According to PBEsol, V12W2SiGe (Fm-3) has an average volume per atom of 13 Å³ per atom.
According to rVV10, C10H10F6IN2P (C2/m) (-0.5% (100) biaxial strain) has an average volume per atom of 12 Å³ per atom. In the lab, unstrained C10H10F6IN2P (C2/m) shows a volume of 12.15 Å³/atom (100 K, diffraction).
At the vdW-DF-cx level, L12-ordered CoPt3 shows an average volume per atom of 14 Å³ per atom. As measured, CoPt3 (Pm-3m) has a volume of 14.06 Å³/atom (diffraction).
According to PBEsol, BaMgAuSi2 (I-4m2) has an average volume per atom of 21 Å³ per atom.
At the r2SCAN level, SrCaSSe (R3m) shows an average volume per atom of 27 Å³ per atom.
According to r2SCAN, Rb2NiF5 (P4/mmm) (magnetic moments reversed on every other (100) plane) has an average volume per atom of 18 Å³ per atom.
According to r2SCAN, Cu2Ni3Sn2 (C2/m) (-1.5% (001) biaxial strain) has an average volume per atom of 15 Å³ per atom.
According to MACE-MPA-0 (machine-learned potential), ScCu3AlO6 (R3m) has an average volume per atom of 11 Å³ per atom.
According to PBEsol, Gd3O (P6322) has an average volume per atom of 23 Å³ per atom.
At the PBEsol+U level, LiNiO6I (P312) shows an average volume per atom of 11 Å³ per atom.
At the r2SCAN level, Sc4As2SbSe (P2/m) (+3.6% biaxial strain in the (001) plane) shows an average volume per atom of 23 Å³ per atom.
According to r2SCAN, Y4ScP5 (I4/m) has an average volume per atom of 22 Å³ per atom.